Calculated properties

Task: estimate the SevenNet-0 (machine-learned potential) result for Ru4Fe5Si3 [No. 44].
Answer: Voigt–Reuss–Hill shear modulus 45.71 GPa, modulus of elasticity (Hill average) 128.6 GPa, VRH Poisson's ratio 0.406, longitudinal wave speed cL in a polycrystal 5.813 km/s, polycrystalline transverse sound velocity 2.310 km/s and ΘD (elastic) 336.6 K

Q: What does PET-OMat-S (machine-learned potential) give for Cu3CrTi4 [No. 123]?
A: The K0 is 126 GPa.

Task: estimate the PBEsol result for AgCo3Ru [No. 160].
Answer: formation enthalpy 0.28 eV per atom

Q: What does r2SCAN+D3(BJ) give for C7H4Cl2O [P21] (+3% biaxial strain in the (001) plane, other dimensions held)?
A: The E_strain is 1.598 meV atom⁻¹ and the average in-plane stress (tensile positive) is 0.625 GPa.

Q: What does LDA give for LuAlSi2 [P-3m1]?
A: The density of states within about 0.2 eV of the Fermi energy is 0.271 states/eV per atom.

Task: estimate the PET-OMAD-S+D3(BJ) (machine-learned potential) result for Al6Te2Se3S [No. 156] (+1% biaxial strain in the (0001) plane).
Answer: E_strain 1.632 meV atom⁻¹ and average in-plane stress (tensile positive) 1.022 GPa

Q: What does WC give for infinite-layer CuCaO2 (+5.4% shear strain between [001] and [100])?
A: The density of states within about 0.2 eV of the Fermi energy is 0.176 states/eV per atom, the average band velocity magnitude at EF is 6.685 10⁵ m/s, the E_strain is 4.172 meV atom⁻¹ and the shear stress is 2.147 GPa.

When unstrained H3GaNF3 (Aem2) is measured, the volume is 9.14 Å³/atom (diffraction).
Task: estimate the PET-OMat-S+D3(BJ) (machine-learned potential) result for H3GaNF3 [Aem2] (+2.25% biaxial strain in the (010) plane).
Answer: V/N 9.5 Å3/atom

Task: estimate the HSE06 result for Cu2SnS3 [P-3m1] (on the lattice of Cd2SnS3).
Answer: calculated bandgap 0.00 eV

Task: estimate the MS-B86bl result for AlB2P3 [P63mc].
Answer: V/N 14.5 Å3/atom

Task: estimate the PET-OMat-S (machine-learned potential) result for Ti3CoBi [P21/m].
Answer: Voigt–Reuss–Hill shear modulus 36.01 GPa, modulus of elasticity (Hill average) 95.23 GPa, VRH Poisson's ratio 0.322, longitudinal wave speed cL in a polycrystal 4.287 km/s, polycrystalline transverse sound velocity 2.196 km/s and ΘD (elastic) 277.9 K

Task: estimate the PBEsol+DMFT result for SrNi2Sn2 [I4/mmm].
Answer: largest long-lived d-shell local moment in the paramagnetic state 0.066 Bohr magnetons, largest unscreened (instantaneous) d-shell local moment 0.947 Bohr magnetons and mass enhancement m*/m 1.243

Task: estimate the LDA result for SiCl4 (tetrachlorosilane) [No. 217] (at 1 GPa).
Answer: V/N 26.5 Å3/atom

Task: estimate the HSE06 result for Zr4NiCu [I422].
Answer: calculated bandgap 0.00 eV

Task: estimate the PBEsol result for Au4Ge [No. 121].
Answer: formation enthalpy 0.08 eV per atom

Q: What does vdW-DF give for Au5AgSb [P4/mmm] (remark: without LO-TO splitting)?
A: The highest optical phonon frequency at Γ is 146 cm^-1.